r2SCAN+rVV10 gives Ba2NdAlO5 (space group No. 4) an E_form of -3.31 eV/atom. r2SCAN+D4 gives Sb2S (space group P-3m1) a density ρ of 5.52 g/cm³, an energy relative to competing phases of 69 meV atom⁻¹ and a density of states at the Fermi level of 0.04 per eV per atom. r2SCAN+rVV10 predicts that the Bi4O4Se3(1 0 0) surface (space group No. 38) (remark: perhaps lowered by a distortion) has a surface energy γ of 0.66 J/m^2. r2SCAN+rVV10 gives Ga4SbAs3 (space group P-43m) a volume per atom of 23.9 A^3/atom. DFT-r2SCAN gives the (010) surface of ZnGa2GeN4 (space group Pmn21) a surface energy γ of 1.82 J/m^2. DFT-r2SCAN predicts that SmTaN2 (space group No. 62) has a G of 140 GPa and a modulus of elasticity in tension of 348 GPa. DFT-r2SCAN gives the HgZnS2(10-14) surface (space group No. 160) a surface energy γ of 0.38 J/m^2. DFT-r2SCAN gives zinc-blende BeS (space group F-43m) an E_form of -1.22 eV/atom. Experiment gives it a formation enthalpy of -55.8 kcal/mol (298 K). r2SCAN+U gives CsTlNiF6 (space group Imma) a maximum local magnetic moment of 1.73 μB, a μ0M of 0.00 T and an energy of the lowest non-ferromagnetic order relative to the ferromagnetic state of -22 meV per magnetic atom. DFT-r2SCAN gives M-type lutetium tantalate a r2SCAN electronic dielectric constant of 4.40. Experimentally, LuTaO4 (M'-type fergusonite, P2/a, P2/c) has an electronic permittivity of 4.18 (ceramic, 300 K, infrared reflectivity fit). Boltzmann equation in r2SCAN+U gives Li2BiNi3O8 (space group No. 148) (remark: without scattering by spins) a κL,max/κL,min at 300 K from the r²SCAN+U phonon BTE of 1.12, a r2SCAN+U BTE phonon thermal conductivity κph in the direction of poorest heat conduction at 300 K of 9.94 W/(m·K) and a κl,avg at T = 300 K from r²SCAN+U of 10.33 W/(m·K). a fit to the RPA's screening (on r2SCAN's bands) predicts that LiTaTeO6 (space group No. 146) has an inverse range of the dielectric screening of 1.40 Å⁻¹. DFT-r2SCAN gives SrCa2O3 (space group No. 164) a density ρ of 4.02 g/cm³, an energy relative to competing phases of 25 meV atom⁻¹ and a cohesive energy Ec of 5.53 eV/atom. Boltzmann equation in r2SCAN predicts that Zn3Ga2Se6 (space group No. 5) (temperature: 300, grain: 20) has an isotropic average of the lattice thermal conductivity tensor at 300 K (Boltzmann transport, r2SCAN meta-GGA) of 7.44 W/(m·K), a smallest principal value of the lattice thermal conductivity tensor at 300 K from the Boltzmann transport equation with r²SCAN of 7.27 W/(m·K), a ratio of κL in the most conductive direction to that in the least conductive at 300 K (Boltzmann transport, r²SCAN) of 1.05, an average frequency-normalised phonon linewidth at 300 K (Boltzmann transport, r2SCAN) of 0.93 %, a proportion of κL due to wave-like phonon tunnelling at 300 K (Boltzmann equation, r2SCAN) of 1.38 % and a direction-averaged κL (r2SCAN, 300 K, 20 nm grains) of 1.79 W/(m·K). DFT-r2SCAN gives K2Ca4Si8O21 (space group No. 2) an E_form of -3.11 eV/atom. DFT-r2SCAN predicts that the (121) surface of V5AlC2 (space group Immm) has an electron work function of 4.23 eV. DFT-r2SCAN predicts that KMgAsO4 (space group No. 148) has a maximum directional lattice thermal conductivity at 300 K from the Boltzmann transport equation with r2SCAN of 5.13 W/(m·K). r2SCAN+rVV10 gives the Pd2Te(0 0 1) surface (space group No. 62) an electron work function of 4.73 eV. DFT-r2SCAN gives Cd2In2O5 (space group No. 160) a volume per atom of 14.7 A^3/atom. r2SCANh predicts that cation-ordered orthorhombic zinc titanium nitride has a high-frequency relative permittivity of 6.77, a lowest zone-centre optical mode frequency of 127 cm^-1 and a highest Γ-point phonon frequency including LO–TO splitting of 842 cm^-1. HSE06, intrinsic part, bands filled at 300 K predicts that SrZn2Sb2 (space group No. 164) has an intrinsic spin Hall conductivity calculated with HSE06 of 2 ħ/e S/cm and a HSE06 intrinsic SHC for a spin current polarized along its flow direction of 1 ħ/e S/cm. Boltzmann equation in r2SCAN+rVV10 gives AgCuHgGeSe4 (space group No. 82) a proportion of κL due to wave-like phonon tunnelling at 300 K (Boltzmann equation, r2SCAN) of 19.00 % and an average frequency-normalised phonon linewidth at 300 K (Boltzmann transport, r2SCAN) of 6.00 %. r2SCAN+rVV10 gives MgCd2ZnTe4 (space group No. 82) a maximum directional lattice thermal conductivity at 300 K from the Boltzmann transport equation with r2SCAN of 4.73 W/(m·K). isotropic Eliashberg theory in r2SCAN predicts that Zr4BN2 (space group No. 63) has a Tc from the isotropic Eliashberg equations using r2SCAN with any SOC correction applied of 0.2 K.